{"compound": "rhombohedral TiVO₃", "space_group": "R3c", "method": "PBE+U", "max. atomic spin moment ms [μB]": 2.450}
{"compound": "FeCuSbAsO6", "space_group": "R3", "method": "r2SCAN-L", "max. atomic spin moment ms [μB]": 1.715}
{"compound": "trigonal PbMnWO₆", "space_group": "P312", "system": "parallel spins", "method": "HSE12s", "max. atomic spin moment ms [μB]": 3.102}
{"compound": "MnTiF6", "space_group": "Fm-3m", "method": "LDA+U", "max. atomic spin moment ms [μB]": 4.183}
{"compound": "Mn3WO6", "space_group": "R-3", "system": "-1.5% uniaxial strain along [11-20]", "method": "r2SCAN", "remark": "not the ground state", "max. atomic spin moment ms [μB]": 4.493, "E_strain [meV atom⁻¹]": 1.165, "uniaxial normal stress (compression negative) [GPa]": -1.988, "measured": "unstrained Mn3WO6 (Ni3TeO6-type, R3): ordered moment 4.4 μB (for Mn, 5 K, neutron powder diffraction)"}
{"compound": "monoclinic NiOF₃", "space_group": "C2/m", "system": "[010] axis strained uniaxially by -2.4%", "method": "r2SCAN+rVV10", "max. atomic spin moment ms [μB]": 2.045, "uniaxial normal stress (compression negative) [GPa]": -2.754}
{"compound": "cubic CsKUBr₆", "space_group": "F4̄3m", "system": "biaxially strained by +1.5% in the (111) plane, cell otherwise fixed", "method": "PBEsol", "max. atomic spin moment ms [μB]": 2.084, "E_strain [meV atom⁻¹]": 1.142, "half-trace of the in-plane stress tensor (compression negative) [GPa]": 0.365}
{"compound": "cubic perovskite BaRuO₃", "space_group": "Pm3̄m", "system": "pressure: 12 GPa", "method": "HSEsol", "max. atomic spin moment ms [μB]": 1.332}
{"compound": "monoclinic AgCrP₂S₆", "space_group": "P2/c", "system": "[001] axis strained uniaxially by +2.4%", "method": "HSE12s", "remark": "not the ground state", "max. atomic spin moment ms [μB]": 3.141}
{"compound": "tetragonal K₂MnCl₄Br₂", "space_group": "I4/mmm", "system": "uniaxial strain ∥ [001]: +2.4%, transverse dimensions constant", "method": "HSE06", "max. atomic spin moment ms [μB]": 3.131}
{"compound": "tetragonal K₂MoOCl₅", "space_group": "I4mm", "system": "[100] axis strained uniaxially by -2%", "method": "HSE06", "max. atomic spin moment ms [μB]": 0.903}
{"compound": "cubic TiCoNiAl", "space_group": "F4̄3m", "method": "PBEsol+SOC", "remark": "doubtful", "max. atomic spin moment ms [μB]": 0.467}
{"compound": "triclinic C₆H₁₆CoN₁₀O₈", "space_group": "P1̄", "system": "+3.6% (001) biaxial strain", "method": "r2SCAN0", "max. atomic spin moment ms [μB]": 2.797}
{"compound": "tetragonal Cs₅CoSO₂", "space_group": "P4/mmm", "method": "MS1", "max. atomic spin moment ms [μB]": 1.780}
{"compound": "rhombohedral TiMnO₃", "space_group": "R3c", "system": "pressure: 5 GPa", "method": "r2SCAN", "max. atomic spin moment ms [μB]": 4.410, "measured": "TiMnO3 (R3c) at ambient pressure: ordered moment 3.9 μB (for Mn, at 2 K, by neutron diffraction)"}
{"compound": "monoclinic MnC₂N₂S₂", "space_group": "C2/m", "system": "up-up-down spin configuration", "method": "r2SCAN+D3(BJ)", "max. atomic spin moment ms [μB]": 4.414, "energy difference ΔE with respect to the FM-initialised solution [meV per Mn atom]": -36.90, "measured": "MnC2N2S2 (C2/m): ordered moment 4.02 μB (for Mn, 1.5 K, neutron powder diffraction)"}